First-principles data

crystal; symmetry; system; expt.; method; remark; result
NiPtAg2Cu4; P4/mmm, No. 123; 1 + 1 superlattice; -; SevenNet-0 (machine-learned potential); -; energy of formation 0.06 eV per atom
ZnCdSeTe; P3m1, No. 156; 1 + 1 superlattice; -; r²SCAN; doubtful: it includes the strain energy of another functional's geometry; energy of formation -0.66 eV per atom
YFeCuNi3; P-6m2, No. 187; -; -; r²SCAN; -; net moment 0.62 μB per atom
Au2CuPdIn3Sn; Pmm2; 1 + 1 superlattice; -; GGA-PBE; -; density of states within about 0.4 eV of the Fermi level 0.355 states/eV per atom
molybdenum diselenide (MoSe2); -; nanosheet, two layers, turned 180°, Se over Mo; -; r²SCAN; -; electron affinity 4.04 eV
GaAlNAs; P3m1, No. 156; -; -; GGA-PBEsol; -; volume 16.5 Å³ per atom
In2GaAlSb2As2; Pmm2, No. 25; 2 + 2 superlattice; -; r²SCAN; -; energy of formation -0.31 eV per atom
α-calcium; -; -; volume = 43.93 Å³/atom (298 K, diffraction); RPBE; -; volume 42.3 Å³ per atom
NiAuMgZn; P4/mmm; 1 + 1 superlattice; -; MACE-MPA-0 (machine-learned potential); -; volume 15.2 Å³ per atom
LiMg; P-3m1; 2 + 2 superlattice; -; GGA-PBEsol; -; "density 1.221 g/cm³; lattice constant a 3.119 Å; lattice constant c 10.09 Å; mean distance from Mg to its 12 nearest neighbours 3.122 Å"
Al2B2N2AsP; P-6m2, No. 187; 2 + 2 superlattice; -; PET-OMat-S+D3(BJ) (machine-learned potential); -; energy of formation -0.31 eV per atom
RbAu3PBr; P3m1, No. 156; -; -; AM05; -; volume 28.4 Å³ per atom
PtPdGe2; Pmc2_1, No. 26; -; -; GGA-PBEsol; -; density of states within about 0.4 eV of the Fermi level 0.290 states/eV per atom
FeB; Cmcm; -; FeB (Pnma): band gap = 0 eV (a metal, no gap); r²SCAN; -; calculated band gap 0.00 eV
SnS2; -; sheet, two layers, parallel, S over S; -; GGA-PBEsol; -; calculated smallest direct gap 1.674 eV
PdCoSi2; Pmmn, No. 59; -; -; GGA-PBEsol; -; net moment 0.09 μB per atom